We ran HSE06 on ordered GaP0.4As0.6 in I-4m2, tetragonal and found that its theoretical Eg is 1.88 eV. In the lab, GaP0.4As0.6 (alloy, F-43m) shows a band gap of 1.91 eV (300 K).
When VCdCuO4 in Cmcm, orthorhombic is calculated with HSE06, the theoretical Eg is 2.33 eV.